| crystal | symmetry | system | observed | theory | result |
|---|---|---|---|---|---|
| PdNiF6 | R-3 | +0.75% shear strain between [0001] and [11-20] | unstrained PdNiF6 (LiSbF6 type, R-3): saturation moment per atom = 0.177 μB (4.2 K, magnetization vs 1/H) | GGA-PBEsol | magnetization M 0.25 μB per atom |
| trigonal RuNi | No. 164 | - | - | r2SCAN+rVV10 | average volume per atom 12.1 Å^3/atom |
| trigonal Rh2In3 | No. 164 | pressurized to 4 GPa | - | r²SCAN | N(E) within ~0.2 eV of EF 0.596 states/eV per atom |
| trigonal AgAlS2 | No. 156 | - | AgAlS2 (I-42d): band gap = 3.13 eV (single crystal, room-temperature gap) | HSE | computed lowest direct bandgap 2.958 eV |